{"compound": "YGeTaO6", "space_group": "P-31m", "method": "SCAN+rVV10", "ΔEf [eV/atom]": -2.99}
{"compound": "InB3N4", "space_group": "No. 8", "method": "SevenNet-0 (machine-learned potential)", "ΔEf [eV/atom]": -0.74}
{"compound": "ScPtCuSn", "space_group": "No. 216", "method": "DFT-PBEsol", "ΔEf [eV/atom]": -0.70}
{"compound": "Sb4MnSe8", "space_group": "No. 166", "method": "DFT-PBEsol", "ΔEf [eV/atom]": -0.21}
{"compound": "1T-TaS2", "expt.": "TaS2 (P63/mmc): formation enthalpy = -354 kJ/mol (powder, Kubaschewski's thermochemical tables)", "method": "LDA+SOC", "ΔEf [eV/atom]": -1.21}
{"compound": "Ba2PbTe3", "space_group": "P-3m1", "method": "DFT-PBEsol", "ΔEf [eV/atom]": -1.27}
{"compound": "Nb3TiSi2Sn2", "space_group": "P-3m1", "system": "P-3m1 order with 5% unlike pairs", "method": "SCAN", "remark": "doubtful: it includes the strain energy of another functional's geometry", "ΔEf [eV/atom]": -0.29}
{"compound": "AsPTe3", "space_group": "No. 12", "method": "HSE06+D3(BJ)", "ΔEf [eV/atom]": 0.10}
{"compound": "TiW2NbCo8", "space_group": "P3m1", "method": "DFT-PBEsol", "ΔEf [eV/atom]": -0.15}
{"compound": "W3CrMn8", "space_group": "No. 156", "method": "WC", "remark": "doubtful: it includes the strain energy of another functional's geometry", "ΔEf [eV/atom]": -0.09}
{"compound": "TlNa4Cl5", "space_group": "Immm", "method": "DFT-PBEsol", "ΔEf [eV/atom]": -1.65}
{"compound": "CuAgGa2Se4", "space_group": "No. 1", "method": "PET-OMAD-S (machine-learned potential)", "ΔEf [eV/atom]": -0.38}